First-principles data

1. In<sub>3</sub>Ga<sub>2</sub>AlP<sub>6</sub> in P3m1: PET-OMat-S+D3(BJ) (machine-learned potential) cell volume per atom 22.8 Å³/atom
2. ScBi<sub>2</sub>GaO<sub>6</sub> in R3, uniaxial [0001] strain of -0.5%: PBEsol cell volume per atom 12.7 Å³/atom
3. BaSnS<sub>3</sub> in P3m1: optB88-vdW cell volume per atom 29.7 Å³/atom
4. Mn<sub>2</sub>Te<sub>3</sub> in R-3c, +1.6% (0001) biaxial strain: MACE-MPA-0 (machine-learned potential) cell volume per atom 26.3 Å³/atom
5. Ti<sub>5</sub>CN<sub>4</sub> in I4/m, +1.6% (001) biaxial strain: PBEsol cell volume per atom 9.6 Å³/atom
6. HfTaCN in R3m: LDA cell volume per atom 11.1 Å³/atom
7. γ-TiAl: PBE cell volume per atom 16.2 Å³/atom
8. SrCuPbO<sub>4</sub> in I4mm: PBEsol cell volume per atom 12.7 Å³/atom
9. Pb<sub>3</sub>HfZr<sub>2</sub>O<sub>9</sub> in Cmmm: PBEsol cell volume per atom 14.1 Å³/atom
10. NbMoN2 in P-6m2, +2% biaxial strain in the (0001) plane: PBE cell volume per atom 10.7 Å³/atom
11. polar orthorhombic ZrO<sub>2</sub>: PET-OMAD-S (machine-learned potential) cell volume per atom 11.2 Å³/atom [measured: volume 11.28 Å³/atom (diffraction)]
12. Co<sub>2</sub>CuAl<sub>3</sub> in C2/m, -1.2% (001) biaxial strain: PET-OMat-S (machine-learned potential) cell volume per atom 12.5 Å³/atom
13. GeSb2Te4 in R3m: LDA cell volume per atom 29.9 Å³/atom
14. ordered Ta<sub>1.5</sub>Nb<sub>0.5</sub>O<sub>5</sub> in Pm, under 5 GPa: SevenNet-l3i5+D3(BJ) (machine-learned potential) cell volume per atom 13.8 Å³/atom
15. B2 TiCu in Pm-3m, CsCl-type input structure: EAM (force field) cell volume per atom 14.7 Å³/atom [measured: TiCu (P4/mmm): volume 14.08 Å³/atom (diffraction)]
16. BaCd<sub>3</sub>Se<sub>4</sub> in Pm-3m: PBE cell volume per atom 27.9 Å³/atom
17. rock-salt LaSe in Fm-3m: LDA cell volume per atom 26.9 Å³/atom [measured: volume 27.65 Å³/atom (diffraction)]
18. In<sub>2</sub>GaP<sub>2</sub>As in P3m1: PBEsol+D3(BJ) cell volume per atom 23.8 Å³/atom
19. SiC<sub>7</sub> in P-43m, +1.6% (001) biaxial strain: PBEsol cell volume per atom 7.0 Å³/atom
20. Zn<sub>7</sub>S<sub>2</sub>Se<sub>5</sub> in R3m, uniaxial [0001] strain of +2.25%: PBE cell volume per atom 22.9 Å³/atom
21. PbSb<sub>2</sub>Te<sub>4</sub> in I-4m2: MACE-MPA-0 (machine-learned potential) cell volume per atom 35.0 Å³/atom
22. CoSe in P6<sub>3</sub>/mmc: PET-OMat-S (machine-learned potential) cell volume per atom 14.7 Å³/atom [measured: volume 15.12 Å³/atom (diffraction)]
23. ordered Sn<sub>0.25</sub>Si<sub>0.25</sub>Ge<sub>0.5</sub> in Cm, -1% (001) biaxial strain: PBE cell volume per atom 25.3 Å³/atom
24. eta2-AlCu in C2/m, initial space group C2/m: LDA cell volume per atom 13.2 Å³/atom [measured: volume 14.03 Å³/atom (diffraction)]